First-principles data

Al₂V₄O₁₃ (C2/m) by r²SCAN -> volume 11.0 Å³ per atom
magnesia (P6₃/mmc) by r²SCAN -> volume 9.3 Å³ per atom; vs observed: MgO (Fm-3m): volume 9.34 Å³/atom (296 K, diffraction)